Calculated properties

| Crystal | Symmetry | Case | Theory | Result | experimental value |
|---|---|---|---|---|---|
| B2 CsCl | - | - | HSE06 | isotropic shear modulus 8.43 GPa; isotropic Young's modulus 21.4 GPa; isotropic Poisson's ratio 0.272; elastic constant C11 34.4 GPa; elastic constant C12 6.3 GPa; elastic constant C13 6.3 GPa | shear modulus 9.91 GPa (CsCl structure, polycrystal, 298 K, Voigt-Reuss-Hill average of single-crystal constants, from single-crystal elastic constants), Young's modulus 25 GPa (cubic, 293 K, polycrystal average from single-crystal data), Poisson's ratio 0.27 (cubic, polycrystal, 293 K), C11 36.44 GPa (single crystal, 298 K), C12 8.89 GPa (single crystal, 300 K) |
| PbB4O7 | Pmn21 | - | MS2 | lattice constant a 10.833 Å; lattice constant b 4.446 Å; lattice constant c 4.235 Å | a = 10.86, b = 4.463, c = 4.251 Å (293 K, diffraction, on the paper's own axes) |
| RbBa2P5O15 | Pc | on the r2SCAN structure | r2SCAN with independent particles and HSE06's gap, where absorption reaches 1 per μm | calculated optical gap 7.98 eV | - |
| CuSe3Br | Pmna | - | MS2 | volume 26 Å³/atom | volume 24.80 Å³/atom (diffraction) |